- monoclinic Mg5ZnS6 [C2/m], neutral Mg_{S} defect (next to 6 Mg), supercell of 24 atoms: r2SCAN (remark: doubtful) net μ_spin per cell 0.333 Bohr magnetons, largest atomic spin magnetic moment 0.029 Bohr magnetons
- tetragonal Ni2TlS2 [I4/mmm], neutral V_{Tl} defect, supercell of 25 atoms: r2SCAN density of states within about 0.4 eV of the Fermi energy 0.942 states/eV per atom
- MnCoCuAl [P4mm]: PBE (remark: not the ground state) lattice parameter a 2.952 Å, unit cell dimension c 5.753 Å, ρ_calc 6.772 g cm⁻³, mean distance to the closest neighbouring atom 2.513 Å, closest atom–atom distance 2.491 Å
- trigonal HfTa2C3 [P-3m1]: MACE-MPA-0 (machine-learned potential) mean atomic volume 11.5 A^3/atom
- orthorhombic Rb2Bi3 [Fmmm], neutral V_{Rb} defect (10-fold site), Bi-rich limit, 30-atom supercell: PBE formation energy 0.95 eV
- GeBiSbTe4, 2D slab: PBE lattice parameter a 4.332 Å, mean distance to the closest neighbouring atom 3.031 Å, distance between the outermost atomic planes 10.98 Å, average distance d_avg from Te to the 3 nearest atoms 3.030 Å
- monoclinic ordered Hf0.8Zr0.2Se2 [C2/m]: GLLB-SC (remark: doubtful) m_e* 0.53 mₑ
- monoclinic IrBr3 [C2/m], 2D slab, 2L: LDA calculated lowest direct bandgap 1.466 eV
- monoclinic IrPt2Pd2Ni3Si4 [Pm]: PBE calculated VBM–CBM gap 0.00 eV
- rutile TiO2, (100) slab, 9.2 Å thick layer: PBEsol E_surf 0.80 J m-2 [experiment: TiO2 (rutile, P42/mnm): mean surface energy = 2.2 J/m² (surface enthalpy)]
- orthorhombic LiHS [Pmc2_1]: r2SCAN lattice parameter a 6.089 Å, lattice constant b 3.919 Å, unit cell dimension c 7.835 Å [experiment: a = 6.149, b = 3.938, c = 7.834 Å (diffraction, on the paper's own axes)]
- AsSbSeTe2 [R3m], sheet, 3 layers: LDA calculated VBM–CBM gap 0.40 eV
- monoclinic V2MoO8 [Cm], 2D slab, 1L: LDA harmonic average of the effective mass of holes over crystal directions 6.914 mₑ
- hexagonal HfC [P6_3/mmc]: r2SCAN density of states within about 0.2 eV of the Fermi energy 0.074 states/eV per atom
- trigonal ordered HgSe0.5Te0.5 [P3m1], neutral Hg_{Te} defect, supercell of 36 atoms: HSE06 calculated occupied-unoccupied gap 0.091 eV
- Bi3SbSe6, 2D slab: LDA ionization potential 5.91 eV
- tetragonal rutile SnO2, (100) slab, 12.1 Å thick layer: MS2 (remark: doubtful: it includes the strain energy of another functional's geometry) E_surf 1.40 J m-2
- BiSb3Te6 [Cm]: PBE+D3(BJ) (remark: doubtful) density of states within about 0.2 eV of the Fermi energy 0.053 states/eV per atom
- cubic Si4GeC3 [P-43m]: PBEsol SiGe–SiC mixing energy (F-43m endmembers as reference) 396.6 meV atom⁻¹
- Fe2Ni [Cmme]: r2SCAN calculated VBM–CBM gap 0.00 eV
- tetragonal SiO2 [I-4]: non-SCC DFTB (tight binding) (remark: doubtful) mean atomic volume 14.9 A^3/atom [experiment: SiO2 (P3221): volume = 12.57 Å³/atom (diffraction)]
- trigonal Ge3Si2C [P3m1], (11-20) slab, 3.7 Å thick layer: PBEsol EA 4.39 eV
- monoclinic Ru2Rh [C2/c], (001) slab, 4.2 Å thick layer: LDA WF 5.41 eV
- chalcopyrite-type ZnSnSb2, (110) slab, 4.4 Å thick layer: HSEsol calculated VBM–CBM gap 0.99 eV [experiment: bulk ZnSnSb2 (chalcopyrite, I-42d): band gap = 0.4 eV]
- Bi3SbTe6 [Cm], sheet, 1 layer: PBE+D3(BJ) cleaving energy 0.45 J m-2
- monoclinic MgZn4S2O3 [Cm]: r2SCAN static k value 9.1
- Ga2AlAsSb2, (010) film, about 9 Å thick ({100} on the underlying tetragonal axes), with P for the outermost As: HSE06@PBE EA 3.75 eV
- CuPt-ordered In0.5Ga0.5As [R3m], (11-20) slab, 8.3 Å thick layer: HSEsol calculated lowest direct bandgap 1.667 eV [experiment: In0.5Ga0.5As (alloy, F-43m): band gap = 0.72 eV (polycrystal, 300 K, direct, n = 5e16 to 2.5e18 cm-3, photoconductivity)]
- CdZnSSe [R3m], (11-20) surface, 8.1 Å film: HSE06 calculated VBM–CBM gap 2.85 eV [experiment: Cd0.5Zn0.5S0.5Se0.5 (wurtzite, P63mc): band gap = 2.45 eV (film, 300 K, optical transmission)]
- alpha-PtO2 [P-3m1], sheet, 4 layers: PBEsol m_e* 0.91 mₑ
- hexagonal ordered GaTe0.5Se0.5 [P6_3mc], 2D slab, 3L: rev-vdW-DF2 m_e* 0.13 mₑ
- trigonal SnSSe [P3m1], neutral V_{S} defect (site 1 of 3), supercell of 36 atoms: HSE06@PBE calculated maximum gap around the Fermi energy 1.085 eV, calculated occupied-unoccupied gap 1.085 eV [experiment: SnSSe (alloy, P-3m1): band gap = 1.59 eV (nanostructure, diffuse reflectance)]